Computed values

DFT-PBEsol gives pyrochlore La₂O₇Zr₂ ([001] axis strained uniaxially by -2.4%) a crystallographic density Dx of 6.201 g/cm^3, an average nearest-neighbour interatomic distance of 2.153 Å, a minimum distance from O to its nearest neighbors of 2.088 Å, a largest O–ligand distance in the first coordination shell of 2.318 Å and a mean lateral strain ε_lat of 0.716 %. In experiments on unstrained La2O7Zr2 (pyrochlore, Fd-3m), the density is 6.07 g/cm³ (single crystal, X-ray density, X-ray diffraction).

DFT-PBE predicts that AlInO₃ (space group R32) has a crystallographic density Dx of 5.785 g/cm^3, an average nearest-neighbour interatomic distance of 1.990 Å, a lattice parameter along the a axis of 5.238 Å, a cell length c of 13.76 Å and an average Al-site bond length (6 nearest neighbors) of 1.971 Å.

DFT-PBEsol gives CoRh (space group P6̄m2) a crystallographic density Dx of 11.03 g/cm^3, an average nearest-neighbour interatomic distance of 2.496 Å, a lattice parameter along the a axis of 2.609 Å and a cell length c of 16.54 Å.

DFT-PBEsol predicts that GeSi₇ (space group R3m) has a crystallographic density Dx of 2.745 g/cm^3, an average nearest-neighbour interatomic distance of 2.357 Å, a lattice parameter along the a axis of 3.862 Å, a cell length c of 37.83 Å and an average Ge-site bond length (4 nearest neighbors) of 2.383 Å.

DFT-PBEsol predicts that Ag₃AsLi₃N (space group P3m1) has a crystallographic density Dx of 6.156 g/cm^3, an average nearest-neighbour interatomic distance of 2.369 Å, a lattice parameter along the a axis of 4.251 Å, a cell length c of 7.470 Å and an average N-site bond length (11 nearest neighbors) of 2.599 Å.

PBE+D3(BJ) predicts that Se₄SnV (space group P3̄m1) has a crystallographic density Dx of 6.014 g/cm^3, an average nearest-neighbour interatomic distance of 2.612 Å, a lattice parameter along the a axis of 3.649 Å, a cell length c of 11.63 Å and an average Se-site bond length (3 nearest neighbors) of 2.612 Å.

DFT-PBEsol predicts that alpha-quartz GeO₂ has a crystallographic density Dx of 4.245 g/cm^3, a lattice parameter along the a axis of 4.980 Å, a cell length c of 5.716 Å and a shortest interatomic distance involving Ge of 1.769 Å. As measured, it has a density of 4.23 g/cm³ (trigonal, C8 type) and a = 4.972, c = 5.684 Å (trigonal, C8 type).

DFT-PBE predicts that NbTa3Si4 (space group Pmm2) has a crystallographic density Dx of 9.660 g/cm^3, an average nearest-neighbour interatomic distance of 2.668 Å, a lattice parameter along the a axis of 3.251 Å, a cell parameter along the b axis of 7.999 Å, a cell length c of 4.945 Å and an average Nb-site bond length (10 nearest neighbors) of 2.785 Å.

DFT-PBEsol gives CuPt-type AsGa₂Sb a crystallographic density Dx of 5.452 g/cm^3, an average nearest-neighbour interatomic distance of 2.503 Å, a lattice parameter along the a axis of 4.166 Å and an average Ga-site bond length (4 nearest neighbors) of 2.554 Å.

DFT-r2SCAN predicts that Hf2ZrGeO8 (space group Cm) has a crystallographic density Dx of 6.593 g/cm^3, an average nearest-neighbour interatomic distance of 1.920 Å, a lattice parameter along the a axis of 12.73 Å, a cell parameter along the b axis of 3.908 Å, a cell length c of 6.860 Å and a conventional-cell β of 106.7 degrees.

DFT-PBE predicts that GeK₂Na₂Se₄ (space group Fddd) has a crystallographic density Dx of 2.987 g/cm^3, an average nearest-neighbour interatomic distance of 2.711 Å, a lattice parameter along the a axis of 7.386 Å, a cell parameter along the b axis of 14.51 Å, a cell length c of 21.27 Å and an average Na-site bond length (2 nearest neighbors) of 2.834 Å.

DFT-PBE gives B2 CoAl (space group Pm-3m) (-0.5% biaxial strain in the (001) plane) a crystallographic density Dx of 6.190 g/cm^3, an average nearest-neighbour interatomic distance of 2.465 Å, a minimum distance from Co to its nearest neighbors of 2.465 Å, a largest Co–ligand distance in the first coordination shell of 2.465 Å and a lattice strain Δd/d0 of the (001) planes of 0.449 %. Experiment gives unstrained CoAl (Pm-3m) a density of 6.04 g/cm³ (given as specific gravity).

rev-vdW-DF2 predicts that PtS₂Se₄Ti₂ (space group P3m1) has a crystallographic density Dx of 6.002 g/cm^3, an average nearest-neighbour interatomic distance of 2.494 Å, a lattice parameter along the a axis of 3.555 Å, a cell length c of 16.96 Å and an average Ti-site bond length (6 nearest neighbors) of 2.537 Å.

DFT-PBE predicts that InCuSc2O4 (space group P-6m2) has a crystallographic density Dx of 4.971 g/cm^3, an average nearest-neighbour interatomic distance of 2.039 Å, a lattice parameter along the a axis of 3.213 Å, a cell length c of 12.41 Å and an average Sc-site bond length (6 nearest neighbors) of 2.128 Å.

DFT-PBEsol gives GeHfO₄ (space group P2₁/m) a crystallographic density Dx of 4.929 g/cm^3, an average nearest-neighbour interatomic distance of 1.829 Å, a lattice parameter along the a axis of 6.122 Å, a cell parameter along the b axis of 3.893 Å, a cell length c of 8.908 Å and a conventional-cell β of 90.10 degrees.

DFT-PBEsol predicts that Ba2AlTaO6 (space group Fm-3m) (started as C2/m) has a crystallographic density Dx of 7.682 g/cm^3, an average nearest-neighbour interatomic distance of 2.138 Å, a lattice parameter along the a axis of 7.938 Å and a shortest interatomic distance involving Al of 1.966 Å.

DFT-PBEsol predicts that AlAs₂In (space group F4̄3m) has a crystallographic density Dx of 4.757 g/cm^3, an average nearest-neighbour interatomic distance of 2.511 Å, a lattice parameter along the a axis of 11.77 Å and an average As-site bond length (4 nearest neighbors) of 2.549 Å.

DFT-PBE gives VNbC2 (space group Imma) a crystallographic density Dx of 6.822 g/cm^3, an average nearest-neighbour interatomic distance of 2.148 Å, a lattice parameter along the a axis of 6.147 Å, a cell parameter along the b axis of 8.686 Å and a cell length c of 6.122 Å.

DFT-PBEsol predicts that La₂O₆ScTi (space group P4/mmm) has a crystallographic density Dx of 6.197 g/cm^3, an average nearest-neighbour interatomic distance of 2.132 Å, a lattice parameter along the a axis of 3.969 Å, a cell length c of 7.938 Å and an average Ti-site bond length (6 nearest neighbors) of 1.966 Å.

DFT-PBE gives Heusler AlNbRu₂ a crystallographic density Dx of 9.051 g/cm^3, an average nearest-neighbour interatomic distance of 2.677 Å, a lattice parameter along the a axis of 6.182 Å and an average Nb-site bond length (8 nearest neighbors) of 2.677 Å. Measurements on it find a = 6.135 Å (diffraction).

PBE+D3(BJ) gives Ga₂SSe (space group R3m) (remark: doubtful) a crystallographic density Dx of 4.500 g/cm^3 and a cell length c of 23.44 Å.

DFT-PBEsol gives BN₆Sc₄Y (space group P3m1) a crystallographic density Dx of 3.756 g/cm^3, an average nearest-neighbour interatomic distance of 1.979 Å, a lattice parameter along the a axis of 3.601 Å, a cell length c of 14.31 Å and an average Sc-site bond length (4 nearest neighbors) of 2.095 Å.

DFT-PBE predicts that antiperovskite Fe₃NRh ((001)-plane biaxial strain: +1%) has a crystallographic density Dx of 8.194 g/cm^3, an average nearest-neighbour interatomic distance of 2.085 Å, a minimum distance from Fe to its nearest neighbors of 1.909 Å, a largest Fe–ligand distance in the first coordination shell of 1.943 Å and a lattice strain Δd/d0 of the (001) planes of -0.781 %.

DFT-PBEsol gives AlAsIr₂Pt₂ (space group P4mm) a crystallographic density Dx of 15.78 g/cm^3, an average nearest-neighbour interatomic distance of 2.422 Å, a lattice parameter along the a axis of 3.891 Å, a cell length c of 6.094 Å and an average distance from the Pt site to its first coordination shell of 2.391 Å.